InO$_3$Sc (space group P6$_3$/mmc), neutral O vacancy defect (Vac$_{O}$) (3-fold site), supercell size: 30 atoms | DFT (PBEsol) | average nearest-neighbor outward relaxation at the defect site -0.003 Å | maximum host-atom displacement 0.038 Å
Au$_3$Ge$_4$PdSr$_2$ (space group C222) | PET-MAD-S 1.6 (machine-learned potential) | VRH shear modulus G 25.39 GPa | aggregate Young's modulus Y (VRH) 68.08 GPa | highest phonon frequency at q = 0 for the cell used in the calculation 204.0 1/cm | mixing enthalpy with respect to I4/mmm SrPd$_2$Ge$_2$ and I4/mmm SrAu$_2$Ge$_2$ 0.272 meV atom⁻¹ | Poisson's ratio (Hill) 0.341 | longitudinal sound speed in the polycrystalline material 3.378 km/s
CZn$_2$ (space group P4$_2$/mnm) | r2SCAN meta-GGA | volume per atom 12 Å^3/atom
L11 AgSbTe$_2$ | DFT (PBE) | cell length a 4.358 Å | unit-cell parameter c 20.88 Å | crystal density 7.035 g/cm³ | average nearest-neighbour interatomic distance 3.034 Å | closest atom–atom distance 3.009 Å [expt.: a = 4.295, c = 21.073 Å (neutron powder diffraction); AgSbTe2 (Fm-3m): density 7.12 g/cm³ (composition possibly Ag19Sb29Te52)]
AsCeRh (space group Pnma), (010) surface plane, t$_{film}$ = 8.6 Å | DFT-LDA | ionization potential 4.0 eV
MoS$_5$SeW$_2$ (space group Cm) | r2SCAN+D3(BJ) | mean layer spacing 6.251 Å
Hg6SeTe5 (space group Cm), (010) surface, 13.7 Å film | DFT (PBEsol) | γ$_{surf}$ 0.2 J/m^2
RhPtO4 (space group Cmmm), (010) surface, 9.7 Å film | DFT (PBE) | work function Φ 6.6 eV